Simulation summary

BiIn2Sr(100) surface [No. 59], 4.9 Å thin film by vdW-DF2 => work function 4.15 eV
In3Ti5 [No. 193], lead-on-indium substitution, site fraction 1/12 by DFT (r2SCAN) => lattice parameter a 8.068 Å, c 5.449 Å, ⟨d⟩ from the doped site to its 11 NNs 2.973 Å, relative change in volume per atom 0.285 %
Zr7HfC4N [No. 160] by HISS => enthalpy of mixing ΔH_mix from the R-3m end members Hf8C4N and Zr8C4N -1.380 meV per atom
GaRhY [No. 62] by DFT (r2SCAN) => lattice parameter a 6.798 Å, unit-cell edge length b 4.316 Å, c 7.701 Å, crystallographic density Dx 7.688 g/cm³, average nearest-neighbor distance 2.680 Å, shortest interatomic distance 2.597 Å
V3P [Pm-3n] by mBEEF => computed band gap 0.00 eV
Ir4La2GeSi3 [No. 115], neutral native iridium interstitial, 30-atom cell, μi = μi(pure element) by BEEF-vdW (remark: doubtful: it includes the strain energy of another functional's geometry) => defect formation enthalpy ΔHf 2.76 eV
CuRbC2 [No. 131], neutral missing carbon atom, 32-atom cell, μi = μi(pure element) by DFT-PBEsol => defect formation enthalpy ΔHf 3.83 eV
Sn3In [No. 139], silver-on-indium substitution, site fraction 1/9 by PET-OMat-S (machine-learned potential) => substitutional energy 0.04 eV
HfZrS2Se2 [Pm], sheet, 2 layers by r2SCAN+D3(BJ) => orientationally averaged effective hole mass (harmonic average) 0.233 m_e
Sc2GaSn3 [I41/amd] by DFT (LDA) => N(E) within ~0.4 eV of EF 0.502 states/eV per atom
TlInF3 [C2/m], (110) surface, 8.4 Å film by DFT-PBEsol => computed Eg^dir 2.693 eV
W2NbTaSe8 [No. 156], neutral missing selenium atom (site 1 of 8), 36-atom cell, μi = μi(pure element) by rev-vdW-DF2 (remark: doubtful: it includes the strain energy of another functional's geometry) => defect formation enthalpy ΔHf 2.66 eV
In2Ag2SiS6 [No. 9], aluminum-on-silicon substitution, site fraction 1/4 by DFT (r2SCAN) => lattice parameter a 12.35 Å, unit-cell edge length b 7.136 Å, c 12.26 Å, ⟨d⟩ from the doped site to its 4 NNs 2.230 Å, relative change in volume per atom -0.036 %
Al2CaB2O7 [No. 155], tin-on-aluminum substitution, site fraction 1/8 by TASK => total magnetic moment per cell 0.997 μ_B, highest spin moment of any atom 0.348 μ_B
AlNi2Ti [No. 194], zinc-on-aluminum substitution, site fraction 1/8 by DFT (LDA) (remark: doubtful: it includes the strain energy of another functional's geometry) => substitutional energy 1.00 eV
FeCo4, (0001) film, about 8 Å thick ({111} on the underlying cubic axes), with Ni for the outermost Co by vdW-DF2 => computed band gap 0.00 eV
CrBO4 [No. 82] by SevenNet-l3i5 (machine-learned potential) => C44 3.39 GPa, polycrystalline Poisson's ratio ν (Hill average) 0.318, longitudinal sound velocity vl (polycrystalline) 4.031 km s⁻¹, aggregate shear-wave velocity VS 2.084 km s⁻¹, θD from the mean sound velocity 293.6 K
Ga9CdZn2La3 [No. 22] by DFT-PBEsol (remark: doubtful: it relaxed to a cell whose proportions differ from the given one's by over 8%) => N(E) within ~0.4 eV of EF 0.317 states/eV per atom, enthalpy of mixing ΔH_mix from the I-4m2 end members LaZnGa3 and LaCdGa3 0.732 meV per atom
B2 AlIr [No. 221], lead-on-aluminum substitution, doped with 12.5% lead by DFT (r2SCAN) => lattice parameter a 3.048 Å, ⟨d⟩ from the doped site to its 8 NNs 2.711 Å, relative change in volume per atom 5.685 %
Al2AsSb [No. 25] by hybrid DFT (HSE06) => computed maximum gap around the Fermi energy 1.202 eV, computed ε(lowest unoccupied) − ε(highest occupied) 1.202 eV
Mo3W2S6Se4 [No. 8], neutral missing tungsten atom (next to 3 S and 3 Se), 30-atom supercell by HSE06+D3(BJ) => computed ε(lowest unoccupied) − ε(highest occupied) 0.058 eV, highest spin moment of any atom 0.004 μ_B
LuNi2Al5 [Immm] by SevenNet-l3i5 (machine-learned potential) => V/N 16.0 Å^3/atom
AgNCO [No. 63], silicon-on-oxygen substitution, site fraction 1/8 by r2SCAN+D3(BJ) => computed maximum gap around the Fermi energy 0.767 eV, computed ε(lowest unoccupied) − ε(highest occupied) 0.302 eV [expt.: undoped AgNCO (Cmcm): optical gap 4.0 eV (optical)]
La2SbSe(11-20) surface [No. 166], 4.4 Å thin film by hybrid DFT (HSE06) (remark: doubtful) => N(E) within ~0.2 eV of EF 0.582 states/eV per atom
RuLi4H6 [No. 167], neutral missing hydrogen atom, 44-atom supercell by PBEsol+DMFT => largest long-lived d-shell local moment in the paramagnetic state 0.378 μ_B, instantaneous d-shell moment (maximum over sites) 1.200 μ_B
rock-salt ZrN [Fm-3m] by DFT-PBEsol => computed band gap 0.00 eV [expt.: band gap 0 eV (NaCl type, a metal, no gap)]
LaIrRhSnP [P4/nmm], (100) surface, 6.2 Å film by vdW-DF2 (remark: doubtful: it includes the strain energy of another functional's geometry) => E_surf 0.59 J m-2
InGa2As2Sb [I-4m2], (100) surface, 8.4 Å film by DFT (r2SCAN) => E_vac − E_VBM 4.87 eV
Hg4MgSeTe4(100) surface [No. 44], 6.8 Å thin film by DFT (r2SCAN) => electron affinity (EA) 4.05 eV
Pt3Ti3GeSi2 [No. 44], neutral missing titanium atom (site 2 of 2), 36-atom cell, μi = μi(pure element) by r2SCAN+rVV10 => defect formation enthalpy ΔHf 4.78 eV
Lu2Si2O7 [C2/m], Li substituting for Si, 1 in 6 by DD-r2SCANH (remark: doubtful) => computed maximum gap around the Fermi energy 3.036 eV [expt.: undoped Lu2Si2O7 (C2/m): optical gap 7.15 eV (10 K, exciton peak in synchrotron VUV luminescence excitation)]
wurtzite-derived MoZn3N4 by PBEsol+DMFT => largest long-lived d-shell local moment in the paramagnetic state 0.049 μ_B, instantaneous d-shell moment (maximum over sites) 1.651 μ_B